First-principles data

In the lab, unstrained GaP (F-43m) shows a volume of 20.24 Å³/atom (diffraction). When wurtzite GaP [P63mc] (+1.5% biaxial strain in the (0001) plane) is calculated with DFT (r2SCAN), the atomic volume is 20.8 Å³/atom.
We ran DFT (PBE) on HfZrO4 [P-4m2] and found that its atomic volume is 11.4 Å³/atom.
We ran DFT-LDA on HfV2IrO8 [C2/m] (remark: doubtful) and found that its atomic volume is 10.2 Å³/atom.
We ran SevenNet-0 (machine-learned potential) on FeMnNi6 [P4/mmm] and found that its atomic volume is 11.2 Å³/atom.
When SnTe8W [P422] is calculated with DFT (PBEsol), the atomic volume is 32.5 Å³/atom.
When Hg3S5SeZn3 [P3m1] ((0001) plane strained biaxially by +1%) is calculated with MACE-MPA-0+D3(BJ) (machine-learned potential), the atomic volume is 23.4 Å³/atom.
When HfNbO6Sr2 [P4/mmm] is calculated with DFT (r2SCAN), the atomic volume is 13.5 Å³/atom.
When AlAsInSb [P3m1] is calculated with DFT-LDA, the atomic volume is 27.8 Å³/atom.
When AsB2Sb [P-4m2] is calculated with DFT-LDA, the atomic volume is 15.6 Å³/atom.
In the lab, Br4Ge (P21/c) shows a volume of 34.68 Å³/atom (93 K, diffraction). We ran PET-OMat-S+D3(BJ) (machine-learned potential) on Br4Ge [P-43m] and found that its atomic volume is 36.1 Å³/atom.
We ran MACE-MPA-0 (machine-learned potential) on CuO3Zn2 [Cm] and found that its atomic volume is 12.2 Å³/atom.
When Ca2HgSb [Fm-3m] ((111) plane strained biaxially by +2%) is calculated with DFT-LDA, the atomic volume is 26.0 Å³/atom.
We ran DFT (r2SCAN) on MgS2 [R-3m] (C2/m symmetry prior to optimization) and found that its atomic volume is 20.5 Å³/atom.
When GaInP2 [C2/m] is calculated with PET-OMAD-S (machine-learned potential), the atomic volume is 18.4 Å³/atom.
We ran DFT (PBE) on Cd2HgS2Te [P3m1] and found that its atomic volume is 29.7 Å³/atom.
When BiK2NbO6 [Fm-3m] is calculated with revPBE, the atomic volume is 14.6 Å³/atom.